## marcasite-type FeSe₂
DFT-LDA results
V/N: 15.6 Å³ per atom
experiment: volume = 16.51 Å³/atom (148 K, diffraction)

## L12 AlFe₃, (111)-oriented surface, 8.3 Å thick
r2SCAN+rVV10 results
net magnetic moment μ: 1.86 Bohr magnetons per atom

## MnZn (space group Pm-3m)
GGA-PBEsol results
near-Fermi-level density of states (DOS, window half-width ≈ 0.2 eV): 0.514 states/eV per atom
Fermi-surface average of vF: 2.812 10⁵ m/s
spin polarisation of the electronic states near the Fermi level: -50.84 %
largest single-site spin moment (m_max): 2.787 μ_B
experiment: Mn0.50Zn0.50 (alloy, β1, CsCl type, Pm-3m): ordered moment = 3.4 μB (for Mn, canted, total Mn moment, neutron diffraction)

## spinel MnRh₂O₄, neutral vacancy on the rhodium sublattice (V_{Rh}), 28-atom supercell
LDA+U results
remark: doubtful
total spin moment ms of the cell: 0.014 μ_B
largest single-site spin moment (m_max): 4.494 μ_B

## ZnGa2O4 (space group I41/amd), N substituting for O, 1 in 16
GGA-PBE results
total spin moment ms of the cell: 1 μ_B
largest single-site spin moment (m_max): 0.394 μ_B

## ordered PbS₀.₇₅Te₀.₂₅ (space group C2/m)
GGA-PBE results
V/N: 29.0 Å³ per atom

## Ta-Ru compound TaRu (space group R3̄m), (112̄0)-oriented surface, 7.3 Å thick
DFT-LDA results
remark: doubtful: it includes the strain energy of another functional's geometry
γ_surf: 2.74 J/m^2

## GaS (gallium sulfide) (space group R3̄m)
SevenNet-l3i5+D3(BJ) (machine-learned potential) results
E_form: -0.73 eV atom⁻¹
experiment: GaS (P63/mmc): formation enthalpy = -209.3 kJ/mol (298 K)

## Si4GeSn3 (space group R3m)
MS2 results
remark: doubtful: it includes the strain energy of another functional's geometry
E_form: 0.19 eV atom⁻¹

## PtZn2 (space group Fm-3m), neutral Zn vacancy, 24-atom cell, Zn-rich
r²SCAN results
remark: doubtful
E_f: 1.79 eV

## SrPbGe2O6 (space group P4/mmm), neutral O interstitial, 30-atom cell, from the pure elements
vdW-DF-cx results
remark: doubtful: it includes the strain energy of another functional's geometry
E_f: 2.22 eV

## Ca3Zn6As3BiP2 (space group P31m)
optB88-vdW results
remark: doubtful: it includes the strain energy of another functional's geometry
E_form: -0.61 eV atom⁻¹

## Mg4PdZn (space group C2/m)
GGA-PBE results
E_form: -0.30 eV atom⁻¹

## WTaSTe3 (space group Pm)
GGA-PBEsol results
theoretical density: 9.073 g/cm³
average nearest-neighbor distance ⟨dNN⟩: 2.645 angstrom
cell length a: 6.211 angstrom
cell parameter along the b axis: 3.341 angstrom
∠(a, c) of the conventional cell: 92.03 degrees
average distance between S and its 3 nearest neighbours: 2.498 angstrom

## ordered Al₀.₅Ga₀.₅N (space group Pmn2₁)
r²SCAN results
max. Γ phonon freq. (computed cell): 733.8 1/cm

## geikielite (MgTiO₃)
GW (G0W0@PBE) results
computed energy band gap: 5.68 eV
experiment: band gap = 3.7 eV (geikielite)

## Li-Ag-Bi compound Li₂AgBi (space group F4̄3m)
LAK results
near-Fermi-level density of states (DOS, window half-width ≈ 0.4 eV): 0.051 states/eV per atom

## SnSiGe2 (space group P-4m2)
GGA-PBEsol results
V/N: 24.6 Å³ per atom

## ordered AlP₀.₂As₀.₆Sb₀.₂ (space group Imm2)
HSEsol results
computed minimum direct energy gap: 1.743 eV

## zincblende GaSb (space group F4̄3m), (110)-oriented surface, 13.2 Å thick
PBE+D3(BJ) results
E_vac − E_CBM: 4.09 eV
experiment: electron affinity = 4.06 eV (single crystal, (110) face, photoelectric threshold minus gap)

## VCoB2 (space group I-4m2), (100) surface, 4.4 Å film
GGA-PBEsol results
near-Fermi-level density of states (DOS, window half-width ≈ 0.2 eV): 0.904 states/eV per atom

## ordered CdS₀.₅Se₀.₅ (space group P4̄m2)
GGA-PBEsol results
V/N: 26.5 Å³ per atom

## ordered ThSi₀.₅Ge₀.₅ (space group Pmc2₁)
GGA-PBEsol results
B0: 99 GPa

## Mg₂AgCuAs₂ (magnesium silver copper arsenide) (space group P4̄m2), germanium incorporated on the arsenic sublattice (Ge_{As}), 1-in-8 replacement
AM05 results
near-Fermi-level density of states (DOS, window half-width ≈ 0.4 eV): 0.159 states/eV per atom

## Mg₂ZnSiO₅ (space group Cmme)
GGA-PBE results
remark: doubtful: the cell and its end members may not have kept one structure
energy relative to the composition-weighted average of Zn₃SiO₅ and Mg₃SiO₅ in their P4/nmm forms: 0.623 meV atom⁻¹

## Ce2O3 (space group P-3m1), (0001) surface, 11.9 Å film
GGA-PBEsol results
work function: 2.62 eV
experiment: Ce2O3 (phase not stated): work function = 3.21 eV (1700 K, effective work function, thermionic emission)

## ordered LiTa₀.₅Nb₀.₅O₃ (space group R3̄), (112̄0)-oriented surface, 10.3 Å thick
GGA-PBEsol results
E_vac − E_CBM: 3.90 eV

## OsO₂ (osmium oxide) (space group P4₂/mnm), neutral vacancy on the oxygen sublattice (V_{O}), 24-atom supercell
r²SCAN results
average nearest-neighbor outward relaxation at the defect site: -0.072 angstrom
largest displacement of a host atom: 0.080 angstrom

## RuNiAl6 (space group P-6m2), (11-20) surface, 4.2 Å film
GGA-PBE results
near-Fermi-level density of states (DOS, window half-width ≈ 0.2 eV): 0.368 states/eV per atom

## YAlO₃ (yttrium aluminum oxide) (space group R32)
GGA-PBEsol results
theoretical density: 4.807 g/cm³
average nearest-neighbor distance ⟨dNN⟩: 2.008 angstrom
cell length a: 5.336 angstrom
unit cell dimension c: 13.78 angstrom
average distance between Y and its 6 nearest neighbours: 2.257 angstrom
experiment: YAlO3 (perovskite, Pnma): density = 5.35 g/cm³ (from unit-cell volume)

## Sc3In2N5 (space group I4/mmm)
SevenNet-l3i5 (machine-learned potential) results
V/N: 12.2 Å³ per atom

## ordered Mg₀.₅Hg₀.₅Se (space group P4̄m2)
HSE06@PBE results
computed largest spacing between adjacent energy levels near the Fermi level: 1.337 eV
computed ε(lowest unoccupied) − ε(highest occupied): 1.337 eV